{"compound": "Hf adatom on free-standing monolayer 2H-WSe₂", "method": "hybrid DFT (HSE06)", "remark": "the same atoms are lower as another defect; the spin is unsure; such sites, shapes and spins missed their lab check", "net spin moment (charge -1) [μB]": 5}
{"compound": "4H-silicon carbide", "system": "(V_C–V_C) defect complex, on two quasi-cubic C lattice sites, total spin moment 1 μB in the +1 charge state and 0 μB in the 0 charge state", "method": "DD-r2SCAN", "remark": "such values missed their lab check", "relaxation energy (charge +1, from the geometry of charge 0) [eV]": 0.50, "Huang Rhys factor (charge +1, from the geometry of charge 0)": 9.9, "effective phonon energy (charge +1, along the +1/0 configuration coordinate) [meV]": 45, "relaxation energy (charge 0, from the geometry of charge +1) [eV]": 0.54, "Huang Rhys factor (charge 0, from the geometry of charge +1)": 9.7, "effective phonon energy (charge 0, along the +1/0 configuration coordinate) [meV]": 51}
{"compound": "w-Al₀.₇₅Sc₀.₂₅N(0001) capacitor (W(110) electrodes, shorted, V = 0)", "system": "8-cation-plane alloy film, zigzag-chain minority-cation order, W (bcc) strained to match, abrupt contacts, single-domain state", "method": "HSE06 band edges on the r2SCAN+rVV10 line-up", "remark": "this method missed its lab check; the electrode is strained by up to 6.7%", "electron barrier (interface that the polarization points away from) [eV]": 1.73, "electron barrier (interface that the polarization points toward) [eV]": 2.63, "hole barrier (interface that the polarization points away from) [eV]": 3.41, "hole barrier (interface that the polarization points toward) [eV]": 2.51}
{"compound": "the aqueous cleavage of the Si-O bond of Si(OH)3-OSiH3 (a cluster model of SiO2) by water", "system": "no further explicit waters, etchant at 1 mol/L, associative path", "method": "ωB97M-V/SMD//B3LYP-D4", "remark": "this method missed its lab check", "gas-phase electronic part of the Gibbs energy barrier at 25 °C [kJ/mol]": 93.0, "continuum solvation part of the Gibbs energy barrier at 25 °C [kJ/mol]": 17.6, "zero-point part of the Gibbs energy barrier at 25 °C [kJ/mol]": 2.9, "thermal enthalpy part of the Gibbs energy barrier at 25 °C [kJ/mol]": -5.4, "entropic (-TΔS) part of the Gibbs energy barrier at 25 °C [kJ/mol]": 34.8}
{"compound": "gas-phase dissociation i-C3F7⁺ → CF3CCF3⁺ (rearranged) + F", "system": "parent molecule: heptafluoroisopropyl radical", "method": "ωB97M-V//ωB97X-D3(BJ)", "remark": "not checked against measurements", "dissociation energy at 0 K [eV]": 3.21}
{"compound": "diamond cubic silicon", "space_group": "Fd3̄m, #227", "system": "(Nᵢ–Cᵢ) defect complex, ground-state configuration in each charge state", "method": "hybrid DFT (HSE06)", "transition level above valence band (0/-1) [eV]": 0.84, "pressure coefficient of the transition level's height above the valence band (0/-1) [meV/GPa]": -8, "pressure coefficient of the transition level's depth below the conduction band (0/-1) [meV/GPa]": -10}
{"compound": "cubic gallium arsenide", "space_group": "F4̄3m, #216", "system": "Tl substituting for Ga at an extrinsic stacking fault (ESF) on (111), q = 0", "method": "HSE06 on r2SCAN geometries (VASP)", "remark": "not checked against measurements", "segregation energy (on the site nearest the fault plane, negative if bound) [eV]": 0.002, "segregation energy (on the lowest site near the fault, negative if bound) [eV]": -0.030}
{"compound": "amorphous Si3N4 with 4.3 NH2 and 4.3 NH per nm²", "system": "reaction N-H* + Ti(NMe2)4 → N-Ti(NMe2)3* + HNMe2 (Ti(NMe2)4 = tetrakis(dimethylamido)titanium), 1.16 nm² cell", "method": "rev-vdW-DF2//r2SCAN+rVV10", "remark": "not checked against measurements; its edge-sharing tetrahedra may be unusually reactive; one patch of a glass that a learned potential made; the slab has a lower form", "reaction energy (from the separated reactants to the adsorbed products) [eV]": -0.68, "reaction energy (from the separated reactants to the separated products) [eV]": -0.52, "desorption energy of the gaseous product [eV]": 0.15}
{"compound": "the reaction CH3CH(C)NCHC* → CH3C(C)NCHC* + H* on Ni(111)", "method": "harmonic transition-state theory on optB88-vdW//rev-vdW-DF2", "remark": "the same calculation in rev-vdW-DF2 missed its lab check on barriers", "log10 of the forward rate constant in s⁻¹ (200 °C)": 8.2, "log10 of the forward rate constant in s⁻¹ (300 °C)": 9.1, "log10 of the forward rate constant in s⁻¹ (400 °C)": 9.7, "log10 of the backward rate constant in s⁻¹ (300 °C, per site at unit coverages)": 3.3}
{"compound": "cubic tantalum", "space_group": "Im3̄m, #229", "system": "slip by 1/2[11̄1] on the (110) plane, 3% tensile strain normal to the plane, including the work done against the constant normal stress", "method": "PBEsol on r2SCAN geometries", "remark": "not checked against measurements", "unstable stacking fault energy (relaxed only along the normal) [mJ/m²]": 653}
{"compound": "bare Ru(0001)", "system": "reaction CCTBA → Co2(CO)5(C6H10)* + CO* (CCTBA = dicobalt hexacarbonyl tert-butylacetylene), 1.01 nm² cell", "method": "RPBE//r2SCAN+rVV10", "remark": "r2SCAN+rVV10 missed its lab check on barriers; a lower path may exist; the adsorbed molecule has a nearly broken bond", "activation barrier (from the adsorbed state) [eV]": 0.32}
{"compound": "zinc-blende indium phosphide", "system": "(Hᵢ–Hᵢ) defect complex, ground-state configuration in each charge state", "method": "DFT (r2SCAN)", "remark": "the pair may not be bound", "lowest principal value of the elastic dipole (positive if it expands the crystal) (charge +2, Fermi level at the valence band top) [eV]": 10.3, "middle principal value of the elastic dipole (positive if it expands the crystal) (charge +2, Fermi level at the valence band top) [eV]": 12.1, "highest principal value of the elastic dipole (positive if it expands the crystal) (charge +2, Fermi level at the valence band top) [eV]": 15.0}
{"compound": "post-perovskite NaIrO₃", "system": "axes a < c < b", "method": "DFT (r2SCAN)", "lattice constant a [Å]": 3.067, "lattice constant b [Å]": 10.166, "lattice constant c [Å]": 7.152, "expt.": "a = 3.04, b = 10.358, c = 7.177 Å (post-perovskite (CaIrO3 type), Cmcm setting, synchrotron powder XRD, on the paper's own axes)"}
{"compound": "abstraction SiCl₄(g) + H(g) → SiCl₃(g) + HCl(g)", "method": "transition-state theory with Eckart tunneling on ωB97M-V//ωB97X-D3(BJ)", "log10 of the reaction probability per collision (100 °C, high-pressure limit)": -13.4, "log10 of the reaction probability per collision (200 °C, high-pressure limit)": -10.9, "log10 of the reaction probability per collision (300 °C, high-pressure limit)": -9.3, "log10 of the reaction probability per collision (400 °C, high-pressure limit)": -8.1}
{"compound": "P4mm KNbO₃(001) slab between two MoO₂-terminated SrMoO₃(001) electrodes held at the same potential", "system": "monodomain ferroelectric of 17 cation planes with KO terminations, cubic-perovskite-type SrMoO₃ epitaxially strained to it, atomically sharp interfaces", "method": "RPBE on r2SCAN+rVV10 geometries", "remark": "the same calculation in HSE06 missed its lab check; sensitive to the k-mesh; carriers spilled into the film in r2SCAN+rVV10, so barriers and fields reflect a pinned band edge, not the interface", "electron barrier (interface that the polarization points away from) [eV]": -0.01, "electron barrier (interface that the polarization points toward) [eV]": -0.44, "hole barrier (interface that the polarization points away from) [eV]": 1.65, "hole barrier (interface that the polarization points toward) [eV]": 2.08}
{"compound": "single Co atom adsorbed on suspended single-layer black phosphorus", "method": "rev-vdW-DF2", "most stable charge with Fermi level in mid gap [e]": 0.00}
{"compound": "polar orthorhombic (Pca21) HfO2 with Lu on 3.12% of the cation sites and Nb on 3.12% of the cation sites", "system": "stress-free, one quasi-random Hf30LuNbO64 cell", "method": "r2SCAN+rVV10", "effective coordination number of O": 3.4, "mean bond length of O [Å]": 2.129}
{"compound": "gaseous CH2", "system": "name: methylene", "method": "ωB97M-V//ωB97X-D3(BJ)", "C 2p share of the orbital emptied by vertical ionization [%]": 98, "root-mean-square radius of the orbital emptied by vertical ionization [Å]": 1.1}
{"compound": "gaseous Ge(OH)(acac)⁻", "system": "doublet, anion of: (acetylacetonato)(hydroxo)germanium", "method": "ωB97X-D3(BJ)", "zero-point energy [eV]": 3.383}
{"compound": "interstitial H in amorphous InGaZnO4", "system": "mean over sites", "method": "HISS + transition-state theory with r2SCAN prefactors", "remark": "a learned potential made the glass; not checked against measurements; only 18 of 64 sites gave a value; in r2SCAN it would probably ionise first at some sites; a larger cell would probably lower r2SCAN's barrier at most sites", "log10 of the lowest-barrier hop's rate per second (charge -1, from H on metal to a hydroxyl, at 100 °C)": -4.9, "log10 of the lowest-barrier hop's rate per second (charge -1, from H on metal to a hydroxyl, at 250 °C)": 0.3, "log10 of the lowest-barrier hop's rate per second (charge -1, from H on metal to a hydroxyl, at 400 °C)": 3.3}
{"compound": "interstitial N at the Σ3 (112)[1-10] symmetric tilt grain boundary in CsCl-type RuAl", "system": "1.15 solute atoms per nm²", "method": "r2SCAN + Landauer transport", "remark": "this method missed its lab check on pure metals' clean boundaries", "specific resistance added to the clean boundary's [fΩ m²]": 0.1, "specific resistance [fΩ m²]": 0.755, "mean electron reflection probability [%]": 50.7, "Landauer conductance per area [×10¹⁵ S/m²]": 0.6720}
{"compound": "Ge(100)-2×1 saturated with one OH and one H per dimer (OH groups aligned on one side of the row)", "system": "band of the Ge-H stretch of GeH bonded to three Ge (one mode per cell) at the reacting site after the step O-H* + Hf(NMe2)4 → O-Hf(NMe2)3* + HNMe2, cell area 1.3 nm²", "method": "r2SCAN+rVV10", "remark": "the product may have lower forms", "mean length of the stretching bonds [Å]": 1.536, "Cartesian force constant between the bond's two atoms (along the bond) [eV/Å²]": 15.4}
{"compound": "In-substituted Ge (Fd-3m, dopant site fraction 3.12%, dopant density 1.4×10²¹ cm⁻³)", "system": "periodic dopants in charge state q = 0, undoped lattice parameters from r2SCAN, w/o SOC, CB edge taken as Ec(L)", "method": "HSE06 on r2SCAN geometries", "remark": "this method missed its lab check", "rise of the absorption edge [eV]": 0.744, "optical effective mass of the holes [m_e]": 0.315, "unscreened plasma energy [eV]": 2.45}
{"compound": "cubic tungsten", "space_group": "Im3̄m, #229", "system": "Si randomly substituted for W, c = 12.0/100 per lattice site", "method": "DFT (PBEsol)", "root-mean-square displacement of the atoms from their lattice sites [Å]": 0.04, "largest principal strain against the perfect crystal at equal volume (in any cell, uncertain by up to 2 points) [%]": 0.3}
{"compound": "Σ29(423)[112̄] symmetric tilt GB in fcc Ag", "method": "DFT (r2SCAN)", "remark": "not checked against measurements", "work of separation [J/m²]": 1.54}
{"compound": "gaseous PtBr2(CO)2", "system": "name: dibromodicarbonylplatinum", "method": "binary-encounter-Bethe (BEB) theory on Hartree-Fock orbitals with an ωB97M-V threshold", "remark": "not checked against measurements; Hartree-Fock's electronic state may differ from DFT's", "total electron-impact ionization cross section at 10 eV [Å²]": 0.134, "total electron-impact ionization cross section at 12 eV [Å²]": 1.19, "total electron-impact ionization cross section at 15 eV [Å²]": 3.44, "total electron-impact ionization cross section at 20 eV [Å²]": 7.05, "total electron-impact ionization cross section at 30 eV [Å²]": 12.4, "total electron-impact ionization cross section at 50 eV [Å²]": 16.8}
{"compound": "an adatom of Al on free-standing monolayer 2H-MoSe2", "method": "rev-vdW-DF2", "remark": "such values missed their lab check", "transition level above valence band (0/-1) [eV]": 1.77, "transition level below conduction band (0/-1) [eV]": -0.27, "transition level relative to the vacuum level (0/-1) [eV]": -3.77}
{"compound": "wurtzite AlN with Sc on 8.33% of the cation sites", "system": "(0001) film at 0% biaxial strain, one quasi-random Al44Sc4N48 cell, uniform polarization reversal through the layered hexagonal structure", "method": "DFT (r2SCAN)", "spontaneous polarization (half the charge switched along c) [μC/cm²]": 129.2}
{"compound": "gas-phase ligand exchange SiH3N(CH3)2 + SiH3N(CH3)2 → SiH2(N(CH3)2)2 + SiH4", "method": "CCSD(T)//ωB97X-D3(BJ)", "remark": "not checked against measurements", "reaction enthalpy at 298 K [kJ/mol]": -26.4}
{"compound": "gaseous Sc(SH)⁻", "system": "doublet, anion of: (sulfanyl)scandium", "method": "ωB97X-D3(BJ)", "harmonic wavenumber (mode 1 of 3 in ascending order) [cm-1]": 285, "harmonic wavenumber (mode 2 of 3 in ascending order) [cm-1]": 420, "harmonic wavenumber (mode 3 of 3 in ascending order) [cm-1]": 2693}
{"compound": "amorphous Al₂O₃ surface with F at an areal density of 7.2 atoms/nm²", "system": "Ti atom (bonded to 4 Cl, and to O of the surface) of intact adsorbed TiCl4, coverage = 0.90/nm2", "method": "r2SCAN on r2SCAN+rVV10 geometries", "remark": "one small patch, and a learned potential made the glass; the surface is metastable, as it has a lower form; partly dissociated, with a bond stretched by over 18%; a bond of the surface opens; less sure, as electrons probably drifted into a level that the hole pulls down", "Bader charge of Ti (with the core hole, counting its charge) [e]": 1.84, "adsorbate's gain of Bader electrons with the core hole (which overstates the charge transfer)": 0.42}
{"compound": "aqueous [Co(C₂H₈N₂)₂(H₂O)₂]²⁺ ion", "system": "octahedral, quartet, ligand bound by 4 amine N; ligand, in any protonation state: ethylenediamine", "method": "ωB97M-V/SMD//B3LYP-D4 with no outer waters", "Wiberg bond order from Co to the ligand's amine N": 0.20, "Wiberg bond order from Co to water": 0.13}